Simulation summary

At the LAK level, intermetallic NbMoW2 (space group P4/mmm) shows an average DOS within approximately ±0.4 eV of the Fermi level of 0.388 states/eV per atom.

At the PBEsol+D3(BJ) level, K2CaIBr3 (space group Cm) (+3% axial strain along [010] at fixed cross-section) shows a calculated smallest valence-to-conduction band gap at the same k-point of 3.479 eV.

At the DFT-PBEsol level, wurtzite GaAs (space group P6_3mc) (remark: without LO-TO splitting) shows a top zone-centre optical mode of 268 1/cm. Measurements on GaAs (P63mc) find a highest zone-centre phonon of 267 cm⁻¹ (nanostructure, Raman scattering at room temperature).

At the r²SCAN+D3(BJ) level, the yttrium thallium selenide YTlSe3 (space group R3m) shows a conduction-band effective mass of 0.22 m_0.

At the DFT-PBEsol level, the barium rhenium hydride Ba2ReH7 (space group Cm) (-0.8% (001) biaxial strain) shows a lowest zone-center optical phonon frequency (negative if imaginary) of 68.08 1/cm, an ε_∞ (isotropic average) of 4.712 and a static refractive index n(0) averaged over directions of 2.171.

At the DFT-r2SCAN level, Mg3HgSe4 (space group P-43m) (+0.8% biaxial strain in the (111) plane) shows a volume of 27 Å³ per atom.

According to HISS+SOC, HgBe2S2Se (space group R3m) has a calculated smallest valence-to-conduction band gap at the same k-point of 1.577 eV, a directional harmonic mean hole mass ⟨1/m_h*⟩⁻¹ of 0.418 m_0, a Voigt–Reuss–Hill shear modulus of 40.21 GPa, a Young's modulus (Voigt–Reuss–Hill average) of 102.8 GPa, a c11 of 116.3 GPa and a c12 of 46.35 GPa.

According to LAK, CsTaN2 (space group I-42d) has a calculated smallest valence-to-conduction band gap at the same k-point of 2.803 eV. As measured, CsTaN2 (Fd-3m) has a band gap of 2.2 eV (powder, diffuse reflectance).

At the DFT-HSE06 level, TiPdS2 (space group R-3m) shows a formation enthalpy of -1.1 eV/atom.

According to DFT-r2SCAN, the rubidium strontium tantalum oxide RbSr2TaO5 (space group Immm) (lattice fixed to that of RbBa2TaO5) has a calculated smallest valence-to-conduction band gap at the same k-point of 3.761 eV.

At the DFT-r2SCAN level, InAl3N3As (space group Pm) shows an average As-site bond length (4 nearest neighbors) of 2.356 angstrom.

According to DFT-HSE06, Cs2Y2S3Te (space group P3m1) (-3% biaxial strain in the (0001) plane) has a calculated electronic band gap of 1.3 eV.

At the DFT-HSE06 level, HfTaIn4 (space group P4/mmm) (+2% biaxial strain in the (001) plane) shows a calculated electronic band gap of 0.0 eV.

At the rev-vdW-DF2 level, ordered K0.5Rb0.5LiTe (space group P4mm) shows a calculated electronic band gap of 2.3 eV.

According to DFT-PBEsol, Li7O2Cl3 (space group I4/mmm) has a lowest zone-center optical phonon frequency (negative if imaginary) of 105.6 1/cm, an ε_∞ (isotropic average) of 3.165, a static refractive index n(0) averaged over directions of 1.779 and a birefringence Δn (n_e − n_o) of -0.004.

At the DFT-PBEsol level, ordered AlP0.5Sb0.5 (space group P3m1) (uniaxial strain ∥ [11-20]: +3%) shows a strain energy E_s of 6.050 meV/atom and a stress along the uniaxial loading direction (positive for tension) of 2.577 GPa.

At the DFT-PBEsol level, the yttrium nickel germanide YNi2Ge (space group R-3m) shows a lowest zone-center optical phonon frequency (negative if imaginary) of 105.1 1/cm, an ab-plane electron-phonon resistivity at 300 K of 11.42 μΩ cm, a ρ_ph(300 K) along c of 31.99 μΩ cm, a dimensionless electron–phonon coupling λ_el-ph of 0.412 and an electron mean free path λ (300 K) of 6.656 nm.

At the rev-vdW-DF2 level, the hafnium zirconium vanadium nitride HfZrVN3 (space group P-6m2) shows an average DOS within approximately ±0.4 eV of the Fermi level of 0.539 states/eV per atom.

According to PET-MAD-S 1.6 (machine-learned potential), ordered PbCdS1.5Te0.5 (space group Cm) has a volume of 26 Å³ per atom.

At the DFT-r2SCAN level, ordered In0.25Ga0.25Al0.5P (space group Amm2) shows a volume of 22 Å³ per atom.

According to DFT-HSE06, ordered In0.5Ga0.25Al0.25P (space group Cm) (-3.6% (100) biaxial strain) has a calculated smallest valence-to-conduction band gap at the same k-point of 1.927 eV.

According to r²SCAN-L, Ag2InBSe4 (space group I-4) (remark: doubtful: it includes the strain energy of another functional's geometry) has a formation enthalpy of -0.3 eV/atom.

According to optB86b-vdW, Mn3HgS3Te (space group Pmm2) (lattice fixed to that of Mg3HgS3Te) has a net spin moment of 1.9 μ_B/atom.

According to DFT-HSE06, ordered ZnYCuAs1.5P0.5 (space group Cm) (-2% (001) biaxial strain) has a volume of 19 Å³ per atom.

According to DFT-PBEsol, the calcium zinc oxide CaZn3O4 (space group Amm2) (remark: without LO-TO splitting) has a top zone-centre optical mode of 587 1/cm.

According to DFT-PBEsol, Sc4NS3 (space group Cmmm) (lattice fixed to that of Sc4BS3) has an average DOS within approximately ±0.2 eV of the Fermi level of 0.394 states/eV per atom.

At the MACE-MPA-0 (machine-learned potential) level, intermetallic CoPd (space group P4/mmm) shows a volume of 13 Å³ per atom.

At the PBEsol+D3 level, CdI2-type SiS2 (space group P-3m1) (+2.25% axial strain along [11-20] at fixed cross-section) shows a calculated electronic band gap of 1.0 eV.

According to PET-OMAD-S (machine-learned potential), MgCd4S5 (space group I-4m2) has a bulk elastic modulus of 59 GPa.

At the PET-OMAD-S (machine-learned potential) level, W2GaC (space group R3m) (-1.2% biaxial strain in the (0001) plane) shows a lowest zone-center optical phonon frequency (negative if imaginary) of 89.26 1/cm.

According to DFT-PBEsol, TaIrGe (space group F-43m) (+2.4% biaxial strain in the (110) plane) has a volume of 18 Å³ per atom.

According to Tersoff (force field), SiC (space group P3m1) (+3% biaxial strain in the (11-20) plane) has a strain energy E_s of 30.68 meV/atom and a mean in-plane stress (negative in compression) of 15.36 GPa.